Calculated properties

Calculations on tantalum tetrachloride (C2/m) with HSEsol yield a calculated band-gap energy of 2.2 eV. Calculations on thorium(IV) nitride (R3̄m) with HSE06+D3 yield a calculated band-gap energy of 2.3 eV. In experiments on it, the band gap is 1.7 eV. With rVV10, we obtain for orthorhombic calcium zirconate a calculated band-gap energy of 4.0 eV. With an optimally tuned hybrid with spin-orbit coupling, we obtain for Ruddlesden-Popper strontium orthotitanate (on the r2SCAN structure) a calculated band-gap energy of 4.0 eV. Experiment gives it a band gap of 3.5 eV (powder, UV-Vis against BaSO4).